{"formula": "monoclinic NiTaNb2W4", "sg": "C2/m", "case": "(001) plane strained biaxially by -3%, remaining dimensions unchanged", "xc": "r²SCAN", "mean nearest-neighbour distance [Å]": 2.673, "shortest bond length from Ta to its first coordination sphere [Å]": 2.673, "longest Ta–neighbour distance in the first coordination sphere [Å]": 2.739}
{"formula": "CsTmO2", "sg": "R-3m", "xc": "OFR2", "total magnetic moment per atom [Bohr magnetons per atom]": 0.50}
{"formula": "orthorhombic CsKMgPb", "sg": "Amm2", "xc": "GGA-PBEsol", "E_form [eV per atom]": -0.13}
{"formula": "monoclinic K3AsP2", "sg": "C2/c", "xc": "DFT-LDA", "atomic volume [A^3/atom]": 30.1}
{"formula": "MnGaSi", "sg": "Pnma", "xc": "GGA-PBEsol", "remark": "without LO-TO splitting", "maximum zone-center phonon frequency (no LO-TO splitting) [cm-1]": 424}
{"formula": "ScGaInBN4", "sg": "Pm", "xc": "HSE", "atomic volume [A^3/atom]": 11.5}
{"formula": "tetragonal Fe7Co5PtNi", "sg": "P4mm", "xc": "PET-OMat-S (machine-learned potential)", "elastic constant C44 [GPa]": 111.2, "νH": 0.351, "polycrystalline longitudinal sound velocity [km s⁻¹]": 5.184, "transverse elastic wave velocity in the polycrystal [km s⁻¹]": 2.487, "elastic-constant Debye temperature TD [K]": 365.3}
{"formula": "semseyite (Pb9Sb8S21)", "case": "+2.25% [100]/[010] shear strain", "xc": "HSE", "mean nearest-neighbour distance [Å]": 2.536, "shortest bond length from S to its first coordination sphere [Å]": 2.394, "longest S–neighbour distance in the first coordination sphere [Å]": 3.301}
{"formula": "triclinic C8H10ClN3O", "sg": "P-1", "case": "under 0.5 GPa pressure", "xc": "r²SCAN+D3(BJ)", "unit-cell parameter a [Å]": 6.915, "b-axis length [Å]": 8.307, "c [Å]": 8.505, "D_calc [g cm⁻³]": 1.508, "mean nearest-neighbour distance [Å]": 1.137, "shortest bond length from N to its first coordination sphere [Å]": 1.021}
{"formula": "hexagonal WV2S4Se2", "sg": "P-6m2", "case": "lattice parameters set to WTa2S4Se2 values", "xc": "r²SCAN+D3(BJ)", "DOS within ~0.2 eV of EF [states/eV per atom]": 0.151, "spin polarization near EF [%]": 46.77, "maximum spin magnetic moment on a single atom [μ_B]": 1.139}
{"formula": "rhombohedral Pb3Zn2SeTe4", "sg": "R3m", "xc": "PET-OMat-S (machine-learned potential)", "E_form [eV per atom]": -0.33}
{"formula": "hexagonal niobium monosulfide", "sg": "P-6m2", "case": "(0001) plane strained biaxially by +1.5%", "xc": "optB88-vdW", "atomic volume [A^3/atom]": 16.3, "expt.": "unstrained NbS (P-6m2): volume 15.55 Å³/atom (diffraction)"}
{"formula": "rhombohedral ScIn2Al2As5", "sg": "R3m", "xc": "PET-OMAD-S (machine-learned potential)", "G_Hill [GPa]": 11.32, "Hill-averaged Young's modulus [GPa]": 31.94, "elastic constant C11 [GPa]": 92.01, "elastic constant C12 [GPa]": 44.74, "elastic constant C13 [GPa]": 39.01, "elastic constant C33 [GPa]": 107.5}
{"formula": "rhombohedral FeCuO3", "sg": "R-3", "xc": "GGA-PBEsol", "unit-cell parameter a [Å]": 4.838, "c [Å]": 13.57, "D_calc [g cm⁻³]": 6.060, "mean nearest-neighbour distance [Å]": 1.858}
{"formula": "Sr2PbH8", "sg": "C2/m", "xc": "GW (G₀W₀@r²SCAN)", "theoretical bandgap [eV]": 2.70}
{"formula": "monoclinic ZrTi2SnSe8", "sg": "P2", "xc": "r²SCAN+rVV10", "DOS within ~0.4 eV of EF [states/eV per atom]": 0.198}
{"formula": "monoclinic ordered Mo0.75W0.25Se3", "sg": "Cm", "xc": "SCAN+rVV10", "remark": "doubtful: it includes the strain energy of another functional's geometry", "E_form [eV per atom]": -0.08}
{"formula": "tetragonal LuScRh2Te2", "sg": "P-4m2", "xc": "PET-OMat-S (machine-learned potential)", "remark": "without LO-TO splitting", "maximum zone-center phonon frequency (no LO-TO splitting) [cm-1]": 229}
{"formula": "pyrochlore Y2V2O7", "case": "under 4.5 GPa pressure", "xc": "GGA-PBEsol", "spin polarization near EF [%]": 97.49, "maximum spin magnetic moment on a single atom [μ_B]": 0.999}
{"formula": "tetragonal Y5NiTe4", "sg": "I4/m", "xc": "MACE-MPA-0 (machine-learned potential)", "E_form [eV per atom]": -1.17}
{"formula": "orthorhombic Zr3Ga3Al2", "sg": "Pmmm", "xc": "r²SCAN+SOC", "E_form [eV per atom]": -0.55}
{"formula": "tetragonal PbCd4S5", "sg": "I4/mmm", "xc": "r²SCAN", "DOS within ~0.2 eV of EF [states/eV per atom]": 0.053}
{"formula": "monoclinic titanium(IV) sulfide", "sg": "C2/m", "xc": "r²SCAN+rVV10", "remark": "doubtful: it includes the strain energy of another functional's geometry", "E_form [eV per atom]": -1.58, "expt.": "TiS2 (A (low-temperature solid), P-3m1): formation enthalpy -407.1 kJ/mol, or -1.4064 eV/atom (298 K)"}
{"formula": "triclinic C7H7ClO4", "sg": "P-1", "case": "under 2 GPa pressure", "xc": "PET-MAD-S 1.6+D3(BJ) (machine-learned potential)", "remark": "without LO-TO splitting", "maximum zone-center phonon frequency (no LO-TO splitting) [cm-1]": 3577}